Calculated properties

cesium rubidium chromium fluoride Cs2RbCrF6 (space group Fm-3m, #225) by r2SCAN => maximum spin magnetic moment on a single atom 2.870 μB
SrBaDySbO6 (space group F-43m, #216) by SevenNet-0 (machine-learned potential) => heat of formation -2.7 eV/atom
ordered Mg0.5Cd0.25Zn0.25Te (space group Pm, #6) by PBEsol => electron effective mass 0.11 m_0
scandium thallium sulfide ScTlS2 (space group P63/mmc, #194), (10-10) in-plane biaxial strain of +1.2% by PET-OMat-S (machine-learned potential) => strain energy Es 2.168 meV atom⁻¹, average of the two in-plane principal stresses (tension taken as positive) 1.201 GPa
PdPtGe (space group Pm), -1.6% biaxial strain in the (010) plane by PET-OMAD-S (machine-learned potential) => mean atomic volume 15 Å³ per atom
gallium aluminum antimonide Ga5AlSb6 (space group C222, #21), (001) in-plane biaxial strain of -1.5% by RPBE => calculated smallest valence-to-conduction band gap at the same k-point 0.160 eV
ordered Sn1.5Ge1.5N4 (space group C2, #5), [100] axis strained uniaxially by +0.5% by PBE => calculated band gap 0.4 eV
cobalt zinc oxide CoZnO2 (space group P3m1, #156), (0001) in-plane biaxial strain of -1% by LDA (remark: not the ground state) => out-of-plane strain normal to (0001) 1.051 %
ordered Al0.25Ga0.75N (space group P3m1, #156) by GW (G0W0 from PBE) => calculated smallest valence-to-conduction band gap at the same k-point 3.597 eV; vs experiment: Al0.25Ga0.75N (alloy, P63mc): band gap 3.95 eV (film, 106 nm, 300 K, spectroscopic ellipsometry)
cesium lead tin selenide Cs4PbSnSe6 (space group Cm, #8), (001) in-plane biaxial strain of +2% by PBE => mean atomic volume 45 Å³ per atom
SrI2 (space group Fm-3m), -1.5% biaxial strain in the (001) plane by HSE06@PBE => calculated band gap 3.9 eV
ordered Ge0.5Si0.5O2 (space group P63, #173), at a pressure of 12 GPa by r2SCAN => calculated band gap 5.4 eV
Ga5AlAs6 (space group P3m1), +2.4% biaxial strain in the (0001) plane, other dimensions held by PET-OMAD-S (machine-learned potential) => strain energy Es 12.37 meV atom⁻¹, average of the two in-plane principal stresses (tension taken as positive) 3.426 GPa
In2Ga4ScAlS12 (space group P1, #1) by PBEsol => heat of formation -0.8 eV/atom
sodium calcium vanadium oxide NaCa2V3O10 (space group P4/mmm, #123) by r2SCAN => hole conductivity effective mass (directional harmonic mean) 1.678 m_0
lithium tantalate (LiTaO3) (space group C2/c, #15), (100) in-plane biaxial strain of -3% by PBE0@PBE => calculated smallest valence-to-conduction band gap at the same k-point 6.717 eV; vs experiment: unstrained LiTaO3 (R3c): smallest direct gap 4.9 eV (298 K)
ordered InP0.5As0.5 (space group Cm, #8) by GFN1-xTB (tight binding) => arithmetic mean of the Voigt and Reuss shear moduli 18.90 GPa, modulus of elasticity (Hill average) 51.29 GPa, polycrystalline Poisson's ratio ν (Hill average) 0.357, theoretical Vickers hardness (Hv, empirical model) 2.854 GPa, polycrystalline longitudinal elastic wave velocity vl 4.077 km/s, transverse acoustic velocity vT in polycrystalline form 1.923 km/s
LuCo3Ag2 (space group P6/mmm) by PET-OMat-S (machine-learned potential) (remark: without LO-TO splitting) => highest-frequency Γ mode without LO–TO splitting 262 cm-1
wurtzite ZnS (space group P63mc), +1% uniaxial strain along [0001] by MS2 => strain energy Es 0.629 meV atom⁻¹, uniaxial stress (+ tensile, − compressive) 1.235 GPa
lead tin iodide PbSnI4 (space group R-3m, #166), (0001) in-plane biaxial strain of +1.5% by rev-vdW-DF2 => electron effective mass 0.34 m_0
ordered Sn0.5Ge0.5Se0.5Te0.5, 2D sheet, uniaxial ε = -0.8% along the shortest lattice translation by HSE06@PBE (remark: doubtful) => E_vac − E_CBM 3.2 eV
boron phosphide (BP) (space group P-6m2, #187), (0001) in-plane biaxial strain of +2% by r2SCAN (remark: doubtful) => hole conductivity effective mass (directional harmonic mean) 0.371 m_0
ordered In0.5Al0.5P0.5As0.5 (space group Pmm2, #25), [001] axis strained uniaxially by -0.5% by PBEsol => minimum optical phonon frequency ω_min at the Γ point (imaginary modes negative) 76.02 cm-1
tantalum tungsten molybdenum phosphide TaWMo2P4 (space group Amm2, #38) by PBEsol => mean atomic volume 15 Å³ per atom
strontium tin titanium oxide SrSnTi2O6 (space group P4/mmm, #123) by SevenNet-0 (machine-learned potential) (remark: without LO-TO splitting) => highest-frequency Γ mode without LO–TO splitting 672 cm-1
bismuth telluride (Bi2Te3), 2D sheet by PET-OMat-S+D3(BJ) (machine-learned potential) => minimum optical phonon frequency ω_min at the Γ point (imaginary modes negative) 36.28 cm-1
Sb2SeTe2 (space group R3m, #160) by GW (G0W0 from PBE) => calculated smallest valence-to-conduction band gap at the same k-point 0.240 eV; vs experiment: Sb2SeTe2 (alloy, R-3m): band gap 0.24 eV (300 K, infrared transmission)
zirconium nitride chloride (ZrNCl) (space group R-3m, #166) by vdW-DF-cx => mean atomic volume 17 Å³ per atom; vs experiment: volume 17.29 Å³/atom (diffraction)
europium zinc arsenide EuZnAs (space group P213, #198) by PBE+U => mean atomic volume 26 Å³ per atom
ordered InTe0.25Se0.25S0.5, 2D sheet by optB86b-vdW (remark: doubtful) => VBM depth below vacuum 6.0 eV
manganese nickel indium antimonide Mn2Ni4InSb (space group R-3m, #166), (0001) in-plane biaxial strain of +0.5% by PBE => out-of-plane strain normal to (0001) -0.342 %
PbZnSSe (space group P3m1, #156) by PET-OMat-S (machine-learned potential) (remark: without LO-TO splitting) => highest-frequency Γ mode without LO–TO splitting 277 cm-1